Calculated properties

| Formula | Space group | Theory | Remark | E_form [eV atom⁻¹] | experiment |
|---|---|---|---|---|---|
| 15R-ZnS | R3m | PET-OMat-S+D3(BJ) (machine-learned potential) | - | -0.87 | ZnS (F-43m): formation enthalpy = -206 kJ/mol, or -1.07 eV/atom (298 K, thermochemical tables) |
| trigonal ReWS3Se | P3m1 | MACE-MPA-0 (machine-learned potential) | doubtful: it includes the strain energy of another functional's geometry | -0.47 | - |